PET-OMAD-S+D3(BJ) (machine-learned potential) gives ZrSn3S8 [R-3m, No. 166] a lowest zone-center optical phonon frequency (negative if imaginary) of 41.19 cm^-1. r2SCAN meta-GGA predicts that HfZrO4 [P-4m2, No. 115] has a ΔH_f of -3.83 eV/atom. GGA-PBE gives alpha-Sc a density of states within about 0.2 eV of the Fermi energy of 2.021 states/eV per atom. HSE06@PBE gives In4GaAlN6 [P3m1] (+1% uniaxial strain along [11-20]) a computed min. direct gap of 1.321 eV. PET-OMAD-S (machine-learned potential) gives MgScTe2I [P2/m] a ΔH_f of -0.87 eV/atom. rigid-ion Morse (force field) gives CaCoO2 [P4/mmm] (-2% uniaxial strain along [100]) a strain energy E_s of 3.069 meV per atom and a longitudinal stress in uniaxial tension (+) or compression (−) of -4.141 GPa. GGA-PBEsol gives HfCrN [Cmmm, No. 65] (shear strain of +2.25% between the [100] and [001] directions) a density of states within about 0.2 eV of the Fermi energy of 0.789 states/eV per atom, a DOS spin polarization near E_F of 11.80 % and a maximum spin magnetic moment on a single atom of 0.808 μ_B. In experiments on unstrained BaMn2As2 (ThCr2Si2 type, I4/mmm), the ordered moment is 3.9 μB (for Mn). GGA-PBEsol gives BaMn2As2 [I4/mmm] (+1% biaxial strain in the (001) plane, other dimensions held) a maximum spin magnetic moment on a single atom of 3.268 μ_B, a strain energy E_s of 1.535 meV per atom and an average of the two in-plane principal stresses (tension taken as positive) of 1.266 GPa. Experiment gives Ni (Fm-3m) a saturation moment per atom of 0.606 μB (at absolute zero). RPBE predicts that fcc Ni has a net spin moment of 0.64 μ_B/atom. PW91 gives D023 MnPd3 [I4/mmm, No. 139] (ferromagnetic (110) planes stacked antiferromagnetically) (remark: doubtful) a density of states within about 0.4 eV of the Fermi energy of 0.767 states/eV per atom. PET-OMAD-S+D3(BJ) (machine-learned potential) gives Y2ScGaN4 [Cm, No. 8] a lowest zone-center optical phonon frequency (negative if imaginary) of 94.67 cm^-1. As measured, unstrained BiFeO3 (R3c) has a volume of 12.36 Å³/atom (296 K, diffraction). PET-OMat-S (machine-learned potential) gives R-phase BiFeO3 ([0001] axis strained uniaxially by +1.6%) (remark: not the ground state) a volume of 13.1 A^3/atom. GGA-PBEsol gives L11 NiCu a Fermi-surface average of v_F of 3.507 10⁵ m/s and a ΔE (vs. P4/nmm phase) of -5.60 meV per atom. GGA-PBEsol gives Zn2GeSiN4 [Pc] (+1% uniaxial strain along [001]) a computed E_gap of 2.62 eV. PBE+rVV10L predicts that RbTaF3 [Pm-3m, No. 221] (remark: doubtful: a missing or small moment may come from starting with too little spin, or none) has a computed E_gap of 0.00 eV. GGA-PBEsol predicts that RbYCdN2 [Ima2, No. 46] (remark: doubtful: the gap is so narrow that the bands may be inverted) has a m_e* of 0.26 m_0. r2SCAN meta-GGA gives MgGeO2 [P4mm, No. 99] (remark: doubtful: it includes the strain energy of another functional's geometry) a ΔH_f of -1.77 eV/atom. GGA-PBE gives Al2PAs [R3m, No. 160] (under biaxial strain of +2.25% in the (11-20) plane, other dimensions fixed) a computed min. direct gap of 1.731 eV. GGA-PBE predicts that MnPtNi2 [Pmm2, No. 25] (under biaxial strain of -2.4% in the (010) plane, other dimensions fixed) has an average nearest-neighbor distance ⟨d_NN⟩ of 2.492 Å, a shortest Pt–X distance (X in the first shell) of 2.541 Å and a maximum distance from Pt to its first-shell neighbors of 2.707 Å. PET-MAD-S 1.6 (machine-learned potential) gives TiWC [P3m1] (remark: without LO-TO splitting) a maximum zone-center phonon frequency (no LO-TO splitting) of 667 cm^-1. r2SCAN+rVV10 gives FeCo3 [Pm-3m, No. 221] a bulk modulus of 208 GPa. Experiment gives unstrained HfO2 (P21/c) a volume of 11.53 Å³/atom (diffraction). GGA-PBEsol gives rutile HfO2 ((001) plane strained biaxially by +1.6%) a volume of 12.6 A^3/atom. GGA-PBEsol predicts that Bi2TiAlO6 [R3, No. 146] has a ΔH_f of -2.15 eV/atom. revPBE predicts that Sr2AlTaO6 [P4/mmm, No. 123] (shear strain of +1.2% between the [001] and [100] directions) (remark: doubtful) has a hole effective mass (harmonic mean over directions) of 1.289 m_0.